First-principles data

We ran PET-MAD-S 1.6 (machine-learned potential) on SnSi2 in Imma (on the lattice of GeSi2) and found that its Voigt–Reuss–Hill shear modulus is 38.69 GPa and its VRH-averaged elastic modulus E is 105.6 GPa. We ran DFT (PBEsol) on trigonal ordered Si0.5Ge0.5 in No. 156 and found that its Voigt–Reuss–Hill shear modulus is 53.71 GPa, its VRH-averaged elastic modulus E is 132.1 GPa, its elastic stiffness constant C11 is 161.1 GPa, its elastic stiffness constant C12 is 51.05 GPa and its elastic stiffness constant C13 is 29.85 GPa. When antiperovskite Sr3SnO in No. 221 is calculated with MACE-MPA-0 (machine-learned potential), the Voigt–Reuss–Hill shear modulus is 36.86 GPa, the VRH-averaged elastic modulus E is 87.44 GPa, the elastic stiffness constant C11 is 87.50 GPa, the elastic stiffness constant C12 is 25.87 GPa and the elastic stiffness constant C44 is 41.55 GPa. Experiment gives KMnBi (P4/nmm) an ordered moment of 4.5 μB (for Mn, give or take 0.1, at 8.5 K, by neutron diffraction, on a powder). We ran r2SCAN+rVV10 on tetragonal KMnBi in No. 129 and found that its Voigt–Reuss–Hill shear modulus is 14.77 GPa, its VRH-averaged elastic modulus E is 37.25 GPa, its highest spin moment of any atom is 4.262 μ_B, its Poisson's ratio (Voigt–Reuss–Hill average) is 0.261 and its polycrystalline P-wave velocity is 2.886 km/s. We ran SevenNet-l3i5 (machine-learned potential) on TiSiC2 in R3m and found that its Voigt–Reuss–Hill shear modulus is 60.61 GPa, its VRH-averaged elastic modulus E is 161.3 GPa, its elastic stiffness constant C11 is 281.9 GPa, its elastic stiffness constant C12 is 102.9 GPa, its elastic stiffness constant C13 is 94.89 GPa and its elastic stiffness constant C33 is 280.3 GPa. When hexagonal Ir6AgNi in No. 187 is calculated with MACE-MPA-0 (machine-learned potential), the Voigt–Reuss–Hill shear modulus is 100.2 GPa, the VRH-averaged elastic modulus E is 269.7 GPa, the elastic stiffness constant C11 is 469.3 GPa, the elastic stiffness constant C12 is 220.0 GPa, the elastic stiffness constant C13 is 203.4 GPa and the elastic stiffness constant C33 is 432.2 GPa. When monoclinic Y2GaN3 in No. 8 is calculated with PET-OMAD-S (machine-learned potential), the Voigt–Reuss–Hill shear modulus is 39.06 GPa, the VRH-averaged elastic modulus E is 106.5 GPa, the Poisson's ratio (Voigt–Reuss–Hill average) is 0.363, the polycrystalline P-wave velocity is 5.825 km/s, the transverse acoustic velocity v_T in polycrystalline form is 2.703 km/s and the θ_D from the mean sound velocity is 367.6 K. When Hg5Se2Te3 in I-4m2 is calculated with Stillinger-Weber (force field), the Voigt–Reuss–Hill shear modulus is 15.75 GPa, the VRH-averaged elastic modulus E is 42.37 GPa, the elastic stiffness constant C11 is 68.41 GPa, the elastic stiffness constant C12 is 30.58 GPa, the elastic stiffness constant C13 is 37.91 GPa and the elastic stiffness constant C33 is 61.28 GPa. We ran PET-MAD-S 1.6 (machine-learned potential) on rhombohedral Zr6CN3 in No. 146 and found that its Voigt–Reuss–Hill shear modulus is 115.4 GPa, its VRH-averaged elastic modulus E is 283.1 GPa, its elastic stiffness constant C11 is 328.9 GPa, its elastic stiffness constant C12 is 85.16 GPa, its elastic stiffness constant C13 is 100.1 GPa and its elastic stiffness constant C33 is 322.9 GPa. When orthorhombic ordered In0.2Ga0.6Al0.2N in No. 44 is calculated with SevenNet-0 (machine-learned potential), the Voigt–Reuss–Hill shear modulus is 80.73 GPa, the VRH-averaged elastic modulus E is 209.0 GPa, the Poisson's ratio (Voigt–Reuss–Hill average) is 0.294, the empirical Vickers hardness estimate is 12.19 GPa, the polycrystalline P-wave velocity is 6.975 km/s and the transverse acoustic velocity v_T in polycrystalline form is 3.766 km/s. We ran PET-MAD-S 1.6 (machine-learned potential) on hexagonal GaHfN2F in No. 187 and found that its Voigt–Reuss–Hill shear modulus is 39.94 GPa, its VRH-averaged elastic modulus E is 111.8 GPa, its elastic stiffness constant C11 is 247.3 GPa, its elastic stiffness constant C12 is 181.8 GPa, its elastic stiffness constant C13 is 69.76 GPa and its elastic stiffness constant C33 is 580.8 GPa. We ran PET-MAD-S 1.6+D3(BJ) (machine-learned potential) on orthorhombic HgBe3S2Se2 in No. 25 and found that its Voigt–Reuss–Hill shear modulus is 39.38 GPa, its VRH-averaged elastic modulus E is 101.2 GPa, its Poisson's ratio (Voigt–Reuss–Hill average) is 0.285, its polycrystalline P-wave velocity is 5.025 km/s, its transverse acoustic velocity v_T in polycrystalline form is 2.757 km/s and its θ_D from the mean sound velocity is 349.1 K. We ran rev-vdW-DF2 on hexagonal InN in No. 194 and found that its Voigt–Reuss–Hill shear modulus is 32.44 GPa, its VRH-averaged elastic modulus E is 90.72 GPa, its energy relative to wurtzite is 344.2 meV atom⁻¹ and its Poisson's ratio (Voigt–Reuss–Hill average) is 0.398. When hexagonal Na3P in P63/mmc is calculated with DFT (PBE), the Voigt–Reuss–Hill shear modulus is 14.61 GPa, the VRH-averaged elastic modulus E is 36.73 GPa, the elastic stiffness constant C11 is 49.18 GPa, the elastic stiffness constant C12 is 20.62 GPa and the elastic stiffness constant C13 is 6.61 GPa. When trigonal ordered In0.5Ga0.5P0.5As0.5 in No. 156 is calculated with PET-MAD-S 1.6 (machine-learned potential), the Voigt–Reuss–Hill shear modulus is 34.05 GPa, the VRH-averaged elastic modulus E is 86.87 GPa, the elastic stiffness constant C11 is 109.0 GPa, the elastic stiffness constant C12 is 44.29 GPa, the elastic stiffness constant C13 is 32.49 GPa and the elastic stiffness constant C33 is 145.9 GPa. We ran PBE+D3(BJ) on hexagonal HfSe2 in No. 194 and found that its Voigt–Reuss–Hill shear modulus is 18.74 GPa, its VRH-averaged elastic modulus E is 48.64 GPa and its energy relative to the 1T phase is 176.9 meV atom⁻¹. In the lab, BN (cubic, F-43m) shows a shear modulus of 409 GPa (isotropic average). In the lab, BN (phase not stated) shows a Young's modulus of 33.9 GPa (ceramic, 296 K, hot-pressed, perpendicular orientation). We ran DFT-LDA on wurtzite BN and found that its Voigt–Reuss–Hill shear modulus is 405.3 GPa, its VRH-averaged elastic modulus E is 905.3 GPa, its elastic stiffness constant C11 is 980.1 GPa, its elastic stiffness constant C12 is 137.3 GPa and its elastic stiffness constant C13 is 57.04 GPa. We ran MACE-MPA-0 (machine-learned potential) on orthorhombic GaBAsSb in No. 25 (remark: doubtful: it relaxed to a cell whose proportions differ from the given one's by over 8%) and found that its Voigt–Reuss–Hill shear modulus is 29.62 GPa and its VRH-averaged elastic modulus E is 78.16 GPa. When rhombohedral Bi2FeAlO6 in No. 146 is calculated with PET-OMat-S (machine-learned potential), the Voigt–Reuss–Hill shear modulus is 55.56 GPa, the VRH-averaged elastic modulus E is 143.7 GPa, the elastic stiffness constant C11 is 243.6 GPa, the elastic stiffness constant C12 is 115.7 GPa, the elastic stiffness constant C13 is 47.15 GPa and the elastic stiffness constant C33 is 173.5 GPa. When tetragonal ordered In0.5Al0.5P in No. 115 is calculated with MACE-MPA-0 (machine-learned potential), the Voigt–Reuss–Hill shear modulus is 39.61 GPa, the VRH-averaged elastic modulus E is 103.1 GPa, the elastic stiffness constant C11 is 151.2 GPa, the elastic stiffness constant C12 is 40.15 GPa, the elastic stiffness constant C13 is 69.75 GPa and the elastic stiffness constant C33 is 120.2 GPa. We ran PET-OMat-S (machine-learned potential) on Ru2CoNiSi8 in Cm and found that its Voigt–Reuss–Hill shear modulus is 55.41 GPa, its VRH-averaged elastic modulus E is 149.1 GPa, its Poisson's ratio (Voigt–Reuss–Hill average) is 0.345, its polycrystalline P-wave velocity is 6.577 km/s, its transverse acoustic velocity v_T in polycrystalline form is 3.195 km/s and its θ_D from the mean sound velocity is 444.8 K. We ran DFT-LDA on rhombohedral InGaO3 in No. 161 and found that its Voigt–Reuss–Hill shear modulus is 82.02 GPa, its VRH-averaged elastic modulus E is 215.5 GPa, its elastic stiffness constant C11 is 352.4 GPa, its elastic stiffness constant C12 is 173.0 GPa and its elastic stiffness constant C13 is 118.3 GPa. When monoclinic TiNbMoSi6 in No. 3 is calculated with MACE-MPA-0 (machine-learned potential), the Voigt–Reuss–Hill shear modulus is 145.2 GPa, the VRH-averaged elastic modulus E is 356.5 GPa, the Poisson's ratio (Voigt–Reuss–Hill average) is 0.228, the polycrystalline P-wave velocity is 8.808 km/s, the transverse acoustic velocity v_T in polycrystalline form is 5.229 km/s and the θ_D from the mean sound velocity is 713.9 K. When wurtzite HgS (on the lattice of CdS) is calculated with DFT (PBE) (remark: doubtful), the Voigt–Reuss–Hill shear modulus is 13.52 GPa, the VRH-averaged elastic modulus E is 37.65 GPa, the elastic stiffness constant C11 is 78.02 GPa, the elastic stiffness constant C12 is 53.60 GPa, the elastic stiffness constant C13 is 43.07 GPa and the elastic stiffness constant C33 is 86.49 GPa.